Calculated properties

NiBrI in R3m, -1.5% biaxial strain in the (0001) plane / PBE / magnetization M: 0.0 Bohr magnetons per atom
In3AsSb2 in I-4m2, +0.75% biaxial strain in the (001) plane / PET-MAD-S 1.6 (machine-learned potential) / atomic volume: 33 Å³ per atom
AgAl in R-3m, +1.6% uniaxial strain along [0001] / PBE / lattice parameter a: 2.952 Å / lattice constant c: 13.57 Å / D_calc: 6.557 g/cm³ / average distance from each atom to its closest neighbor: 2.832 Å / shortest Ag–neighbor distance in the first coordination shell: 2.832 Å / longest Ag–neighbour distance in the first coordination sphere: 2.952 Å
wurtzite MgO in P63mc / SevenNet-0 (machine-learned potential) / atomic volume: 12 Å³ per atom; vs experiment: MgO (Fm-3m): volume 9.31 Å³/atom (296 K, diffraction)
Na2TaBiO6 in P4/mmm / r2SCAN (remark: doubtful) / density of electronic states g(E) within roughly 0.2 eV on either side of the Fermi level: 0.101 states/eV per atom
BC2N in P2221, +2% uniaxial strain along [001], other dimensions held / mBJ / calculated energy band gap: 3.4 eV; vs experiment: unstrained BC2N (phase not stated): band gap 2.0 eV
TiW in Pm-3m / PBE / D_calc: 11.98 g/cm³ / average distance from each atom to its closest neighbor: 2.752 Å / lattice parameter a: 3.178 Å / mean bond length between the Ti site and its 8 nearest neighbours: 2.752 Å
TiFe₂O₅ in Cmc2₁, uniaxially strained by -3% along [100] / PBE / magnetization M: 0.0 Bohr magnetons per atom
CrFe2Al in Fm-3m / LDA / magnetization M: 0.0 Bohr magnetons per atom; vs experiment: saturation moment per atom 0.417 μB (L2_1)
Ni₄ZrSrP₄ in C2/m, 9 GPa / SevenNet-l3i5 (machine-learned potential) / atomic volume: 13 Å³ per atom
ordered Ge₁.₅Si₁.₅N₄ in R3, (0001) plane strained biaxially by -4.5%, remaining dimensions unchanged / GLLB-SC (remark: doubtful) / hole effective mass m_h* harmonically averaged over directions: 1.398 m₀
ZrCdO₂Br₂ in P4mm, same cell size and shape as PbZrO₂Br₂ / PBE+D3(BJ) / calculated energy band gap: 1.6 eV
Zr₃Ge₃N₈ in C2 / SevenNet-l3i5 (machine-learned potential) (remark: without LO-TO splitting) / top zone-centre optical mode: 822 cm⁻¹
TaLaBa₂O₆ in R3̄, uniaxially strained by -0.75% along [0001] / PBE / E_strain: 0.409 meV atom⁻¹ / uniaxial stress (tension positive): -0.946 GPa
AlGa₂ScO₆ in R3 / LDA / atomic volume: 10 Å³ per atom
TiO₂ in P4₂/nmc, same cell size and shape as HfO₂ / PBEsol / hole effective mass m_h* harmonically averaged over directions: 1.352 m₀; vs experiment: unstrained TiO2 (anatase, I41/amd): hole mass 0.8 m_e (298 K)